Computed values

Task: estimate the optB86b-vdW result for Sc$_{2}$YAl$_{2}$N$_{5}$ (space group R3m, No. 160).
Answer: calculated direct band gap 1.108 eV

Task: estimate the HSE06 result for B$_{4}$P$_{3}$Sb (space group Amm2, No. 38) (under uniaxial strain of +1.5% in the [100] direction, other dimensions fixed).
Answer: calculated direct band gap 1.269 eV

Task: estimate the HSE06 result for delafossite YCuO$_{2}$ (space group R$\bar{3}$m, No. 166).
Answer: calculated direct band gap 4.027 eV

Q: What does HSE06 give for B$_{2}$PAs (space group P$\bar{4}$m2, No. 115)?
A: The calculated direct band gap is 2.031 eV.

Task: estimate the PBEsol+D3(BJ)+SOC result for NaS (space group R3m).
Answer: calculated direct band gap 1.002 eV

Task: estimate the DD-r2SCANH result for ordered Sn$_{0.5}$Si$_{0.5}$O$_{2}$ (space group I$\bar{4}$, No. 82).
Answer: calculated direct band gap 7.972 eV

Task: estimate the HSE06@PBE result for rock-salt sodium bromide (-2% [110] uniaxial strain).
Answer: calculated direct band gap 5.284 eV
As measured, unstrained NaBr (NaCl structure, Fm-3m) has a band gap of 7.5 eV (approximate value).

Q: What does HSE06 give for 4H-zinc sulfide (space group P6$_{3}$mc, No. 186)?
A: The calculated direct band gap is 3.288 eV.
When ZnS (P63mc) is measured, the band gap is 3.85 eV (4H).

Q: What does HSE06 give for Pb3S2Se (space group C2/c) (-0.8% biaxial strain in the (001) plane)?
A: The calculated direct band gap is 0.817 eV, the strain energy is 0.918 meV per atom and the average in-plane stress (tensile positive) is -0.672 GPa.

Q: What does BLYP give for Si5Ge (space group P3m1)?
A: The calculated direct band gap is 1.541 eV.

Task: estimate the HSE06 result for stannite Cu$_{2}$HgSnSe$_{4}$ (under uniaxial strain of +1.5% in the [110] direction, other dimensions fixed).
Answer: calculated direct band gap 0.280 eV
Experiment gives unstrained Cu2HgSnSe4 (tetragonal, I-42m) a band gap of 0.17 eV.

Task: estimate the mBEEF result for ordered Ga$_{0.6}$Al$_{0.4}$N (space group I$\bar{4}$m2, No. 119) (at 2 gigapascals).
Answer: calculated direct band gap 3.041 eV
Experiment gives Ga0.6Al0.4N (alloy, wurtzite, P63mc) a band gap of 4.22 eV (film, 295 K, optical transmission).